First-principles data

crystal & symmetry & system & method & remark & result & experimental value \\
\hline
Ga$_{2}$AlPAs$_{2}$ & P3m1, no. 156 & - & PBEsol & without LO-TO splitting & highest zone-center phonon frequency 411 cm-1 & - \\
SnGeSi4 & I-4m2 & - & r2SCAN & - & formation energy 0.1 eV/atom & - \\
RbKTe & P4/nmm & - & PET-OMat-S (machine-learned potential) & - & formation energy -1.0 eV/atom & - \\
Pt$_{3}$In & I4/mmm, no. 139 & - & r2SCAN+SOC & - & volume 16 Å³/atom & Pt3In (Pm-3m): volume 15.86 Å³/atom (diffraction) \\
Hf6VMoSi4 & C2/m & - & MACE-MPA-0 (machine-learned potential) & doubtful: it relaxed to a cell whose proportions differ from the given one's by over 8% & highest zone-centre vibration of the computed cell 313.9 cm⁻¹; energy of mixing from Hf3MoSi2 and Hf3VSi2 in the Cmmm structure -0.176 meV/atom & - \\
Ta5Re & P4/mmm & - & HSEsol & - & lowest optical phonon at the zone centre (negative if imaginary) 79.80 cm⁻¹ & - \\
Y$_{2}$CN$_{2}$O$_{2}$ & P$\bar{3}$m1, no. 164 & -1.5% (0001) biaxial strain & HSE06 & - & calculated band gap 5.2 eV & - \\
TaHfSi & Fmmm & on the lattice of TaNbSi & HSE06 & - & calculated band gap 0.0 eV & - \\
ZrIr$_{5}$P & P4/mmm, no. 123 & - & PBEsol & - & bulk modulus 298 GPa & - \\
La3Tl3Se2STe3 & Cm & - & r2SCAN & doubtful & mean electron effective mass 1.39 m_e & - \\
Cu$_{2}$MgSiO$_{4}$ & C2/m, no. 12 & - & r2SCAN & - & formation energy -2.0 eV/atom & - \\
RbNaCdO2 & C2/m & - & AM05 & - & volume 19 Å³/atom & - \\